Simulation summary

Ta2N (space group P-31m), wavelength: 633, thickness: 10 by PBEsol, from the optical spectrum → Drude plasma frequency 4.03 eV
Nb3AsTe3 (space group P6_3/m) by DFT-r2SCAN → calculated density 7.16 g/cm^3, signed distance to the hull of all other phases (positive above) -13 meV/atom, energy of cohesion 4.78 eV/atom, total DOS at the Fermi energy 0.35 per eV per atom
Pr2MgGe2 (space group P4/mbm) by DFT-r2SCAN → volume per atom 25.0 Å³/atom; vs observed: volume 24.42 Å³/atom (diffraction)
SiTeS (space group Cc) by r2SCAN+rVV10 → net spin moment 0.00 μB/atom
RbLiSe (space group P4/nmm) by r2SCAN+rVV10 → net spin moment 0.00 μB/atom
CrOBr (space group Pmmn) by r2SCAN+U+rVV10, averaged at 300 K → avg. mh* 1.07 m_e
RbCu3Te2 (space group C2/m) by DFT-HSE06 → computed minimum direct energy gap 1.15 eV
BaNbO2N (space group P4mm) by at 0 K, r2SCAN → max. clamped EO coefficient rij 18.91 pm/V, largest n³r at constant strain 236.4 pm/V, maximum clamped electro-optic figure of merit n³r/ε (ε along the field) 7.64 pm/V
AgBC4N4 (space group P-43m) by DFT-r2SCAN → optical dielectric constant 2.44, min. optical phonon freq. (Γ point) 39 cm⁻¹, highest Γ-point phonon frequency including LO–TO splitting 2321 cm⁻¹
I (space group I4/mmm), no spin by r2SCAN+D4 → volume per atom 39.2 Å³/atom; vs observed: I (Cmce): volume 42.63 Å³/atom (diffraction)
Sr3Nb2O7 (space group I4/mmm) by r2SCAN+rVV10 → calculated density 5.59 g/cm^3, signed distance to the hull of all other phases (positive above) 8 meV/atom, energy of cohesion 6.41 eV/atom, total DOS at the Fermi energy 0.21 per eV per atom
KNaMg2As2 (space group P4mm) by r2SCAN+rVV10 → calculated density 2.92 g/cm^3, signed distance to the hull of all other phases (positive above) 16 meV/atom, energy of cohesion 2.77 eV/atom
KCeIO6 (space group P312) by the Bethe-Salpeter equation (on r2SCAN's bands) → S1 exciton binding energy (BSE) 1.728 eV, energy offset ΔE of the lowest optically bright exciton from the lowest singlet state 293 meV, total oscillator strength density of the lowest-lying bright exciton 0.29 per nm³, oscillator strength f of the lowest-energy bright exciton, maximized over light polarization 0.4 per nm³, exciton singlet–triplet splitting 239.0 meV
ScCo2B2 (space group I4/mmm) by DFT-PBE → volume per atom 10.2 Å³/atom
CaPtCd (space group P-62m), wavelength: 633, thickness: 10 by r2SCAN, from the optical spectrum → Drude plasma frequency 4.49 eV
PdSn4 (space group Ccce) by r2SCAN, for the best-conducting or the mean polarisation → lowest plasmon resonance energy (max-conductivity or avg. polarization) 14.13 eV
RbNaSc2O4 (space group P2/m) by r2SCAN+rVV10 → net spin moment 0.00 μB/atom
Pd2Sn (space group P63/mmc), wavelength: 633, thickness: 10 by PBE, for the best-conducting or the mean polarisation → lowest plasmon resonance energy (max-conductivity or avg. polarization) 11.70 eV
K3Nb2AsSe11 (space group Cc) by r2SCAN+rVV10 → formation energy per atom -0.85 eV/atom
LiPbP (space group P6_3mc) by DFT-r2SCAN → net spin moment 0.00 μB/atom
AgZnF3 (space group Pm-3m) by DFT-HSE06 → computed minimum direct energy gap 4.53 eV, calculated density 5.85 g/cm^3
PtIrO4 (space group Fdd2), wavelength: 633, thickness: 200 by DFT-PBEsol → b* (yellowness/blueness) 2, chroma in the L*a*b* color space 5, solar-weighted absorptance of a planar surface 63 %, visible light transmission (VLT) at 200 nm film thickness 0.0 %, bandwidth of hyperbolic dispersion 0.00 eV, reflectance contrast between polarisations at 633 nm 5 points
PdIn2Sn2 (space group P4bm) by DFT-r2SCAN → calculated density 7.88 g/cm^3, signed distance to the hull of all other phases (positive above) 82 meV/atom, energy of cohesion 3.30 eV/atom, total DOS at the Fermi energy 0.47 per eV per atom
NaAlSeS (space group Pna21) by r2SCAN+rVV10 (remark: without LO-TO splitting) → highest optical phonon frequency at Γ 484 cm⁻¹